Calculated properties

Ga5P3As2 (R3m) was studied in PET-OMat-S (machine-learned potential), where its Voigt–Reuss–Hill shear modulus equals 44.27 GPa, its Young's modulus (Voigt–Reuss–Hill average) equals 109.1 GPa, its isotropic Poisson ratio (VRH) equals 0.232, its estimated Vickers hardness (empirical correlation) equals 6.684 GPa, its longitudinal wave velocity of the polycrystalline aggregate equals 5.332 km/s and its transverse wave speed cT in a polycrystalline solid equals 3.149 km/s.

Within PET-OMat-S (machine-learned potential), W2VSi6 (C2/m) is found to have a Voigt–Reuss–Hill shear modulus of 149.6 GPa and a Young's modulus (Voigt–Reuss–Hill average) of 358.6 GPa.

In the lab, Y2O3 (Ia-3) shows a shear modulus of 67 GPa, a Young's modulus of 179 GPa (cubic, ceramic), a C11 of 233 GPa (cubic, single crystal, 298 K), a C12 of 112.4 GPa (single crystal, 295 K, Brillouin spectroscopy), a C44 of 74.6 GPa (cubic) and a Poisson's ratio of 0.3 (polycrystal, 99.99% dense, ultrasonic pulse-echo). Within MACE-MPA-0 (machine-learned potential), cubic Y2O3 (Ia-3) is found to have a Voigt–Reuss–Hill shear modulus of 62.65 GPa, a Young's modulus (Voigt–Reuss–Hill average) of 163.0 GPa, an elastic stiffness constant C11 of 210.0 GPa, an elastic stiffness constant C12 of 100.0 GPa, an elastic stiffness constant C44 of 68.34 GPa and an isotropic Poisson ratio (VRH) of 0.301.

Within r2SCAN+D3(BJ), ordered GaSe0.75S0.25 (P3m1) is found to have a Voigt–Reuss–Hill shear modulus of 20.27 GPa, a Young's modulus (Voigt–Reuss–Hill average) of 50.33 GPa, an elastic stiffness constant C11 of 107.8 GPa, an elastic stiffness constant C12 of 27.88 GPa and an elastic stiffness constant C13 of 9.11 GPa.

InBPSb (R3m) was studied in PET-OMat-S (machine-learned potential), where its Voigt–Reuss–Hill shear modulus equals 42.04 GPa, its Young's modulus (Voigt–Reuss–Hill average) equals 104.6 GPa, its elastic stiffness constant C11 equals 127.2 GPa, its elastic stiffness constant C12 equals 34.62 GPa, its elastic stiffness constant C13 equals 33.29 GPa and its elastic stiffness constant C33 equals 158.2 GPa.

YIn2N3 (Immm) was studied in GGA-PBE, where its Voigt–Reuss–Hill shear modulus equals 87.56 GPa and its Young's modulus (Voigt–Reuss–Hill average) equals 221.1 GPa.

CdCrTe2 (R3m) was studied in PET-OMat-S (machine-learned potential), where its Voigt–Reuss–Hill shear modulus equals 7.97 GPa, its Young's modulus (Voigt–Reuss–Hill average) equals 22.34 GPa, its elastic stiffness constant C11 equals 52.93 GPa, its elastic stiffness constant C12 equals 33.36 GPa, its elastic stiffness constant C13 equals 29.95 GPa and its elastic stiffness constant C33 equals 50.56 GPa.

In experiments on SnO2 (P42/mnm), the shear modulus is 101.8 GPa (rutile), the Young's modulus is 230 GPa (typical, dense ceramic), the C11 is 261.7 GPa (single crystal), the C12 is 177.2 GPa (single crystal), the C13 is 155.5 GPa (cassiterite (rutile structure), 298 K) and the C33 is 449.6 GPa (cassiterite (rutile structure), 298 K). tetragonal rutile stannic oxide (started as rutile) was studied in MACE-MPA-0 (machine-learned potential), where its Voigt–Reuss–Hill shear modulus equals 84.54 GPa, its Young's modulus (Voigt–Reuss–Hill average) equals 218.2 GPa, its elastic stiffness constant C11 equals 218.8 GPa, its elastic stiffness constant C12 equals 139.3 GPa, its elastic stiffness constant C13 equals 130.1 GPa and its elastic stiffness constant C33 equals 355.1 GPa.

Within GGA-PBEsol, Ga3As2Sb (P3m1) (remark: doubtful: the k-mesh, or the interpolation on it, may be too coarse) is found to have a Voigt–Reuss–Hill shear modulus of 31.87 GPa, a Young's modulus (Voigt–Reuss–Hill average) of 81.55 GPa, an elastic stiffness constant C11 of 104.5 GPa, an elastic stiffness constant C12 of 48.43 GPa, an isotropic Poisson ratio (VRH) of 0.279 and an estimated Vickers hardness (empirical correlation) of 4.812 GPa.

Within PET-OMat-S (machine-learned potential), zinc germanium dinitride (ZnGeN2) (P3m1) (on the lattice of ZnSnN2) is found to have a Voigt–Reuss–Hill shear modulus of 58.83 GPa, a Young's modulus (Voigt–Reuss–Hill average) of 133.1 GPa, an elastic stiffness constant C11 of 146.2 GPa, an elastic stiffness constant C12 of 32.39 GPa, an elastic stiffness constant C13 of 13.73 GPa and an elastic stiffness constant C33 of 131.3 GPa.

Within PET-MAD-S 1.6 (machine-learned potential), TaW2MoSi8 (P2/m) is found to have a Voigt–Reuss–Hill shear modulus of 161.8 GPa, a Young's modulus (Voigt–Reuss–Hill average) of 374.7 GPa, an isotropic Poisson ratio (VRH) of 0.157, a longitudinal wave velocity of the polycrystalline aggregate of 6.696 km/s, a transverse wave speed cT in a polycrystalline solid of 4.270 km/s and a ΘD (elastic) of 586.1 K.

Ru4SiGe3 (R3) was studied in SevenNet-l3i5 (machine-learned potential), where its Voigt–Reuss–Hill shear modulus equals 48.45 GPa, its Young's modulus (Voigt–Reuss–Hill average) equals 130.6 GPa, its elastic stiffness constant C11 equals 237.0 GPa, its elastic stiffness constant C12 equals 104.5 GPa, its elastic stiffness constant C13 equals 89.86 GPa and its elastic stiffness constant C33 equals 246.0 GPa.

Measurements on ScAlO3 (perovskite, Pnma) find a shear modulus of 140 GPa (isotropic aggregate). scandium orthoaluminate (ScAlO3) (R3c) was studied in rigid-ion Morse (force field), where its Voigt–Reuss–Hill shear modulus equals 106.2 GPa, its Young's modulus (Voigt–Reuss–Hill average) equals 272.8 GPa, its elastic stiffness constant C11 equals 408.1 GPa, its elastic stiffness constant C12 equals 170.7 GPa, its elastic stiffness constant C13 equals 119.4 GPa and its elastic stiffness constant C33 equals 302.4 GPa.

NbRuAgAl (F-43m) was studied in PET-OMAD-S (machine-learned potential), where its Voigt–Reuss–Hill shear modulus equals 16.35 GPa, its Young's modulus (Voigt–Reuss–Hill average) equals 47.56 GPa, its elastic stiffness constant C11 equals 179.4 GPa, its elastic stiffness constant C12 equals 173.7 GPa, its elastic stiffness constant C44 equals 41.81 GPa and its isotropic Poisson ratio (VRH) equals 0.455.

Within PET-OMat-S (machine-learned potential), Ti2Ta2VN5 (I4mm) is found to have a Voigt–Reuss–Hill shear modulus of 129.6 GPa, a Young's modulus (Voigt–Reuss–Hill average) of 337.7 GPa, an elastic stiffness constant C11 of 483.2 GPa, an elastic stiffness constant C12 of 247.9 GPa, an elastic stiffness constant C13 of 155.9 GPa and an elastic stiffness constant C33 of 494.8 GPa.

Within MACE-MPA-0 (machine-learned potential), TiNbMo2 (Fm-3m) is found to have a Voigt–Reuss–Hill shear modulus of 36.36 GPa, a Young's modulus (Voigt–Reuss–Hill average) of 102.3 GPa, an elastic stiffness constant C11 of 317.0 GPa, an elastic stiffness constant C12 of 114.7 GPa, an elastic stiffness constant C44 of 15.26 GPa and an isotropic Poisson ratio (VRH) of 0.406.